DFT results

formula & symmetry & functional & remark & top zone-centre optical mode [cm⁻¹] & experiment \\
\hline
LiCaBO$_3$ & P6$_3$/m, no. 176 & r2SCAN & without LO-TO splitting & 1228 & - \\
Be2VO3F3 & C2 & r2SCAN & without LO-TO splitting & 1081 & - \\
Be(SCN)2 & C2 & LDA & without LO-TO splitting & 2166 & - \\
BiPaO4 & P4/nmm & r2SCAN & without LO-TO splitting & 613 & - \\
Li$_2$Si$_7$O$_{15}$ & Aem2, no. 39 & r2SCAN+rVV10 & without LO-TO splitting & 1259 & - \\
CaSc$_2$O$_4$ & Fd$\bar{3}$m, no. 227 & r2SCAN & without LO-TO splitting & 637 & - \\
Sr$_2$WO$_5$ & Pna2$_1$, no. 33 & r2SCAN & without LO-TO splitting & 869 & - \\
LiSrAs & Pnma, no. 62 & r2SCAN+rVV10 & without LO-TO splitting & 362 & - \\
AsPO$_4$ & Cm, no. 8 & r2SCAN & without LO-TO splitting & 1070 & - \\
Ba(ClO$_2$)$_2$ & C2/m, no. 12 & r2SCAN+rVV10 & without LO-TO splitting & 830 & - \\
Cs$_3$KLi$_2$Ga$_2$F$_{12}$ & P$\bar{4}$m2, no. 115 & r2SCAN & without LO-TO splitting & 514 & - \\
GaAlF$_6$ & R$\bar{3}$, no. 148 & r2SCAN+rVV10 & without LO-TO splitting & 678 & - \\
NaCaVO$_4$ & Cmcm, no. 63 & PBEsol & without LO-TO splitting & 898 & - \\
Cu$_2$CdTiTe$_4$ & P$\bar{4}$2m, no. 111 & r2SCAN & without LO-TO splitting & 282 & - \\
Zn2(NH2)F3 & C2 & r2SCAN+rVV10 & without LO-TO splitting & 3513 & - \\
BaTeO3 & R3m & r2SCAN & without LO-TO splitting & 611 & BaTeO3 (P21/m): highest zone-centre phonon 750 cm⁻¹ (infrared absorption) \\
TlBiSe$_2$ & R$\bar{3}$m, no. 166 & r2SCAN & without LO-TO splitting & 148 & - \\
rock-salt TlBr & - & r2SCAN & without LO-TO splitting & 56 & TlBr (Pm-3m): zone-centre TO phonon 43 cm⁻¹ (table mostly at 300 K) \\
SrAg2I4 & I422 & r2SCAN+rVV10 & without LO-TO splitting & 142 & - \\
BiSbO3 & P21/m & r2SCAN+rVV10 & without LO-TO splitting & 659 & - \\
SrCa$_2$N$_2$ & P$\bar{3}$m1, no. 164 & r2SCAN & without LO-TO splitting & 405 & - \\
LiBiSe2 & R-3m & PBEsol & without LO-TO splitting & 230 & - \\
Rb$_2$TeI$_2$Cl$_4$ & C2/m, no. 12 & r2SCAN+rVV10 & without LO-TO splitting & 267 & - \\
Mg$_5$ScAl$_7$Si$_5$N$_{18}$ & P1, no. 1 & r2SCAN & without LO-TO splitting & 958 & - \\